First-principles data

SrCaO4 [C2], -3% biaxial strain in the (001) plane / r2SCAN-L / volume 13.5 Å³ per atom
intermetallic NbRuNiAl [I-4m2], at a pressure of 6 GPa / HSE03+SOC / density of states within about 0.2 eV of the Fermi level 0.189 states/eV per atom / mean Fermi velocity 2.702 10⁵ m/s
vanadium iron selenide (VFe3Se4) [P-43m] / PBEsol / magnetic moment 1.11 μB per atom
As4SeS [P-1] / rVV10 / formation energy -0.04 eV per atom
EuGe2-type BaSi2 / HSE03 / calculated band gap 0.00 eV; vs measured: BaSi2 (phase not stated): band gap = 1.3 eV (indirect, approximate)
K2Na2MgZn3P4 [Fmm2], [100] axis strained uniaxially by +3% / LDA / energy relative to the unstrained cell 4.765 meV/atom / uniaxial stress, positive in tension 2.455 GPa
2H-CuAlO2 [P63/mmc], biaxially strained by -1.2% in the (11-20) plane / r2SCAN / energy relative to the unstrained cell 4.606 meV/atom / mean in-plane stress, positive in tension -6.336 GPa
zirconium titanium indium carbide (Zr3TiIn2C2) [P3m1] / PBEsol (remark: doubtful) / electron-phonon coupling constant λ 0.155
reidite (ZrSiO4) [I41/a], at 5 GPa / r2SCAN (remark: without LO-TO splitting) / highest zone-center phonon 912 cm⁻¹; vs measured: ZrSiO4 (I41/a) at ambient pressure: highest zone-centre phonon = 887 cm⁻¹ (298 K, Raman)
WPt3 [Pm-3m] / PBEsol (remark: doubtful) / electron-phonon coupling constant λ 1.262 / electrons' mean free path at 300 K 1.290 nm
TaAu3 [P-6m2] / MS2 / density of states within about 0.2 eV of the Fermi level 0.438 states/eV per atom / mean Fermi velocity 6.360 10⁵ m/s
intermetallic MgLaCu2 [P63/mmc] / PBEsol / resistivity from phonons at 300 K (in the basal plane) 40.55 μΩ cm / resistivity from phonons at 300 K (along c) 66.77 μΩ cm / electron-phonon coupling constant λ 0.697 / electrons' mean free path at 300 K 2.798 nm
Cd2TeS [P-4m2] / SCAN+rVV10 / volume 29.5 Å³ per atom
PdP2S6 [Pmna] / r2SCAN / volume 22.8 Å³ per atom
Au2Ga2Te3Se [C2] / HSE06 / formation energy -0.34 eV per atom
BaAl2SiSe6 [P1], +2.4% biaxial (010) strain at constant perpendicular cell length / r2SCAN / energy relative to the unstrained cell 6.122 meV/atom / mean in-plane stress, positive in tension 1.410 GPa